According to hybrid DFT (HSE06), fergusonite YNbO4 in C2/c has a computed widest gap near the Fermi level of 5.279 eV and a computed gap between filled and empty levels of 5.279 eV. In experiments on YNbO4 (C2/c), the band gap is 4.56 eV (monoclinic fergusonite, powder, 300 K, diffuse reflectance).
At the hybrid DFT (HSE06) level, ordered CdSe0.375Te0.625 in P3m1 shows a computed widest gap near the Fermi level of 1.097 eV and a computed gap between filled and empty levels of 1.097 eV.
According to GW (G0W0 from r2SCAN), Ge incorporated on the Mg sublattice (GeMg) in zincblende MgTe (1 of 27 replaced) has a computed widest gap near the Fermi level of 2.426 eV and a computed gap between filled and empty levels of 2.426 eV. In the lab, undoped MgTe (zincblende, F-43m) shows a band gap of 3.4 eV (direct, low temperature).
According to HISS, Fe incorporated on the Zn sublattice (FeZn) in Zn2SiO4 in I-42d (1 of 12 replaced) has a computed widest gap near the Fermi level of 3.792 eV, a computed gap between filled and empty levels of 3.792 eV, a net spin moment of the cell of 4 μB and a largest spin moment on one atom of 3.514 μB. Experiment gives undoped Zn2SiO4 (willemite, R-3) a band gap of 5.4 eV.
At the HISS level, O incorporated on the F sublattice (OF) (next to 1 Co and 2 Mg) in MgCoF4 in Cmmm (doped with 6.25% oxygen and biaxially strained by +1% in the (001) plane (tetragonal {001})) (remark: doubtful) shows a computed widest gap near the Fermi level of 3.520 eV.
According to DD-RSH-CAM, Ca incorporated on the Na sublattice (CaNa) in NaH2I in P21/m (25% Ca doping) (remark: doubtful: the run may have ended in a false, metastable or unconverged electronic or spin state) has a computed widest gap near the Fermi level of 4.255 eV, a computed gap between filled and empty levels of 0.000 eV, a net spin moment of the cell of 0.500 μB and a largest spin moment on one atom of 0.089 μB.
According to DD-r2SCANH, Fr2AgSbCl6 in Fm-3m has a computed widest gap near the Fermi level of 3.097 eV and a computed gap between filled and empty levels of 3.097 eV.
At the EV93 level, Li2ThTl2S4 in C2/m shows a computed widest gap near the Fermi level of 2.457 eV and a computed gap between filled and empty levels of 2.457 eV.